First-principles data

## cubic Cs₂NaAlCl₆ (Fm-3m)
PET-OMAD-S (machine-learned potential) results
volume per atom: 26.6 Å3/atom

## zinc-blende Si₀.₅Ge₀.₅, at 6 GPa
WC results
volume per atom: 20.1 Å3/atom

## tetragonal Na₂TeCl₂Br₄ (I4/m)
r2SCAN meta-GGA results
remark: doubtful: it relaxed to a cell whose proportions differ from the given one's by over 8%
volume per atom: 31.2 Å3/atom

## trigonal silver aluminum diselenide (P3m1), +1.5% uniaxial strain along [1-100]
HSE06 hybrid DFT results
volume per atom: 21.6 Å3/atom
experiment: unstrained AgAlSe2 (I-42d): volume = 23.83 Å³/atom (diffraction)

## Ge4S5O3 (P1)
DFT (PBEsol) results
volume per atom: 20.4 Å3/atom

## GaAl3P2Bi2 (R3m)
HSE06 hybrid DFT results
volume per atom: 25.8 Å3/atom

## orthorhombic V₅Ge (Cmmm), at 5 GPa
r2SCAN meta-GGA results
volume per atom: 13.0 Å3/atom

## orthorhombic WNbSi (Pmmn)
DFT (PBEsol) results
volume per atom: 15.5 Å3/atom

## HgZn3S4 (Cm), at 2 GPa
r2SCAN+D3(BJ)-ATM results
volume per atom: 20.3 Å3/atom

## 3R-tungsten disulphide (R3m), +2.4% uniaxial strain along [1-100]
GFN1-xTB (tight binding) results
remark: doubtful: it relaxed to a cell whose proportions differ from the given one's by over 8%
volume per atom: 17.2 Å3/atom
experiment: unstrained WS2 (R3m): volume = 17.74 Å³/atom (diffraction)

## trigonal ordered KLaS₀.₅Se₁.₅ (P3m1)
HSE06 hybrid DFT results
volume per atom: 31.7 Å3/atom

## monoclinic AuGeAs (C2)
SevenNet-l3i5 (machine-learned potential) results
volume per atom: 22.7 Å3/atom

## tetragonal Hf₂GaPb₃ (P-4m2), at 3 GPa
DFT (PBEsol) results
volume per atom: 22.5 Å3/atom

## trigonal SrLuPt₂Ga₂ (P-3m1)
MACE-MPA-0 (machine-learned potential) results
volume per atom: 21.9 Å3/atom

## In3AlP2As2 (Amm2)
PET-MAD-S 1.6 (machine-learned potential) results
volume per atom: 25.6 Å3/atom

## O3-sodium cobalt oxide (R-3m), +1% biaxial strain in the (0001) plane
r2SCAN meta-GGA results
volume per atom: 9.4 Å3/atom